Computed values

[WC] B2 RhIn, -1.5% biaxial strain in the (001) plane: average volume per atom = 16.4 A^3/atom [experiment: unstrained RhIn (Pm-3m): volume 16.32 Å³/atom (diffraction)]
[DFT (r2SCAN)] CrRhNi2 (space group F222), -2.4% biaxial strain in the (001) plane: unit cell dimension a = 4.986 Å, b-axis lattice constant = 4.987 Å, c = 7.494 Å, crystallographic density Dx = 9.705 g cm⁻³, mean distance to the closest neighbouring atom = 2.493 Å, minimum first-shell distance around Cr = 2.493 Å